DFT results

Compound  Symmetry  System  Theory  Remark  Theoretical widest band gap in the vicinity of the Fermi level [eV]  Theoretical HOMO-LUMO energy gap ΔE$_{HL}$ [eV]  expt.
MgScAlO$_4$  R3m  Sn on the Al site (Sn$_\text{Al}$), +0.5% biaxial strain in the (0001) plane (indexed on the ordered cell), 1 in 4  PBE  -  2.531  0.000  -
ordered Cd$_{0.5}$Zn$_{0.5}$Se  P$\bar{4}$m2  neutral Zn vacancy (V$_\text{Zn}$), 32-atom supercell at +3% (001) epitaxial strain  PBEsol  doubtful: the moment doesn't fit the electron count, so bands are partly filled on this k-mesh  0.857  0.000  undoped Cd0.5Zn0.5Se (alloy, F-43m): band gap 2.1 eV (experimental value quoted from Adachi's 2009 compilation)